DFT results

- CuHf₄N₂ (Cmcm, #63): HSE calculated energy band gap 0.00 eV
- Y3GeN2 (P63/mmc): r²SCAN calculated energy band gap 0.00 eV
- MgAgAs-type SnAuSc: r2SCANh calculated energy band gap 0.53 eV
- TiZr₇Ag₃₂Se₃₂ (I4̄2m, #121): HSEsol calculated energy band gap 1.80 eV
- Tm₂PbS₄ (Pnma, #62): HSE (remark: 4f levels left out) calculated energy band gap 3.10 eV
- Cs3AcF6 (P21/c): an optimally tuned hybrid with spin-orbit coupling calculated energy band gap 10.05 eV
- CuCaF₄ (I4/mcm, #140): HSE calculated energy band gap 5.62 eV
- mercury(II) metavanadate (HgV₂O₆) (Pbcn, #60): r2SCAN+rVV10 calculated energy band gap 2.35 eV
- rock-salt SnTe (Fm-3m): HSE calculated energy band gap 0.24 eV [observed: band gap 0.2 eV]
- IrMnO₄ (I4₁md, #109): HSE calculated energy band gap 1.25 eV
- SnGeF₆ (I4/mcm, #140), spin polarization neglected: r2SCAN0 calculated energy band gap 6.08 eV
- 2H-indium monoselenide (P6₃/mmc, #194), start: r²SCAN: GW (G0W0@r2SCAN) calculated energy band gap 1.45 eV [observed: band gap 1.34 eV (single crystal, 17 K, optical absorption edge)]